DFT results

Task: estimate the PBEsol+D3(BJ) result for BaFPZn (space group P4/nmm, no. 129).
Answer: calculated Eg^dir 0.343 eV

Task: estimate the HSE06@PBE result for O₅SnW (space group I4mm, no. 107).
Answer: calculated Eg^dir 4.229 eV

Q: What does PBEsol give for MgZnO2 (space group P3m1) (-3.6% biaxial strain in the (0001) plane)?
A: The calculated Eg^dir is 1.229 eV.
As measured, MgZnO2 (alloy, P63mc) has a band gap of 4.5 eV (film).

Q: What does GW (G0W0 from LDA) give for rocksalt sodium iodide?
A: The calculated Eg^dir is 5.624 eV.
When it is measured, the band gap is 5.8 eV.

Q: What does HSE06 give for a 2D sheet of tin monosulfide (SnS)?
A: The calculated Eg^dir is 1.943 eV.

Task: estimate the r²SCAN+D3(BJ) result for W5S6Se4 (space group Cm) (-1.6% biaxial strain in the (001) plane).
Answer: calculated Eg^dir 1.538 eV

Task: estimate the r²SCAN+D3(BJ) result for zinc-blende ZnSe (space group F-43m).
Answer: calculated Eg^dir 1.970 eV
Experimentally, ZnSe (F-43m) has a band gap of 2.58 eV (298 K, direct).

Task: estimate the PBE+D3(BJ) result for As₂Ga₃Sb (space group I4̄m2, no. 119) (remark: doubtful: the gap is so narrow that the bands may be crossed or inverted).
Answer: calculated Eg^dir 0.040 eV